First-principles data

1. C11b Cr2Al (I4/mmm), +1% uniaxial strain along [110]: PBE softest optical mode frequency at q = 0 (negative if unstable) 209.3 cm^-1
2. γ-InSe (R3m): RPBE+D3 calculated band gap 0.3 eV; vs experiment: band gap = 1.26 eV (300 K, Photoluminescence)